Computed values

* tetragonal YOCl: hybrid DFT (HSE06) theoretical direct band gap 6.49 eV
* RbAuAl2Te4 (I41/acd): hybrid DFT (HSE06) theoretical direct band gap 2.27 eV
* LaCu3Mo6As2S6 (R-3, #148): hybrid DFT (HSE06) theoretical direct band gap 0.53 eV
* CsSrAsO3 (P3): DFT (r2SCAN) theoretical direct band gap 3.96 eV
* Ga3Mo4Se10S (P321, #150), NM calculation: r2SCAN+rVV10 theoretical direct band gap 1.51 eV
* NH4AlGeO4 (I-4, #82): hybrid DFT (HSE06) theoretical direct band gap 6.00 eV
* La3AlTiTe7 (P63, #173): hybrid DFT (HSE06) theoretical direct band gap 1.32 eV, theoretical band gap in the presence of spin-orbit coupling 1.29 eV
* chalcopyrite BeSiAs2: r2SCANh theoretical direct band gap 1.77 eV, theoretical band gap in the presence of spin-orbit coupling 1.67 eV, D_calc 4.12 g/cm³, formation energy ΔE_cp relative to the most competing phases -123 meV per atom
* CuSbSe (Pnma, #62): hybrid DFT (HSE06) theoretical direct band gap 0.60 eV
* NiPd3O4 (Pnnm, #58): r2SCAN+U theoretical direct band gap 1.07 eV
* Tl5AlO4 (P21/c, #14): hybrid DFT (HSE06) theoretical direct band gap 2.50 eV
* SiO2 (Ibam, #72): hybrid DFT (HSE06) theoretical direct band gap 7.70 eV [observed: SiO2 (P42/mnm): optical gap 8.75 eV (single crystal, 290 K, optical absorption threshold)]